Calculated properties

Formula	Space group	System	Method	Remark	Result	experiment
orthorhombic ordered GaP$_{0.25}$As$_{0.75}$	Amm2, no. 38	(001) biaxial strain, ε = -1.5%	PBE0@PBE	-	calculated band gap 2.3 eV	GaP0.25As0.75 (alloy, F-43m): band gap 1.72 eV (film, photoluminescence)
ω-Ti	-	-	GFN1-xTB (tight binding)	-	bulk elastic modulus 145 GPa	bulk modulus 107 GPa (equation of state from high pressure-temperature diffraction)
mitrofanovite Pt$_{3}$Te$_{4}$	-	under biaxial strain of +1.6% in the (0001) plane, other dimensions fixed	PBE+D3(BJ)	-	D(E) averaged from about 0.2 eV below to about 0.2 eV above E$_{F}$ 0.341 states/eV per atom; strain energy per atom 8.317 meV/atom; mean in-plane normal stress in the tension-positive convention 3.455 GPa	-
monoclinic AlB$_{2}$N$_{3}$	C2/m, no. 12	-	rev-vdW-DF2	-	volume per atom 10 Å^3/atom	-
monoclinic WGeSi	Cm, no. 8	under uniaxial strain of +3% in the [010] direction	rSCAN	-	calculated band gap 0.0 eV	-
trigonal ordered SnS$_{0.2}$SeTe$_{0.8}$	P3m1, no. 156	-	r²SCAN+rVV10	doubtful: the average over energy may be far from the value at the Fermi level itself, and can even change the other way	D(E) averaged from about 0.4 eV below to about 0.4 eV above E$_{F}$ 0.300 states/eV per atom	-
Hf3Ti5N8	P2/m	-	DFT (r2SCAN)	-	D(E) averaged from about 0.4 eV below to about 0.4 eV above E$_{F}$ 0.387 states/eV per atom	-
SnGeTe2	Cm	-	DFT-LDA	doubtful: it includes the strain energy of another functional's geometry	formation energy -0.1 eV/atom	-